{"formula": "Ti3Ni4Bi4", "sg": "I-42m", "xc": "HSE06", "average volume per atom [Å3/atom]": 19.3}
{"formula": "titanium nickel germanide TiNiGe", "case": "film with its surfaces parallel to the (110) planes, about 8 Å thick (on the ordered crystal's own axes), with Si for the outermost Ge", "xc": "HSE06", "computed direct band gap [eV]": 0.441}
{"formula": "mercury dibromide", "sg": "P3̄m1, No. 164", "xc": "LDA (VWN)", "computed direct band gap [eV]": 1.527, "measured": "HgBr2 (Cmc21): band gap = 3.3 eV"}
{"formula": "LaGa3", "sg": "C2/m", "case": "Al substituting for Ga (site 3 of 3), 1 in 24", "xc": "r2SCAN", "mean density of states in a window of roughly ±0.4 eV centred on E_F [states/eV per atom]": 0.255}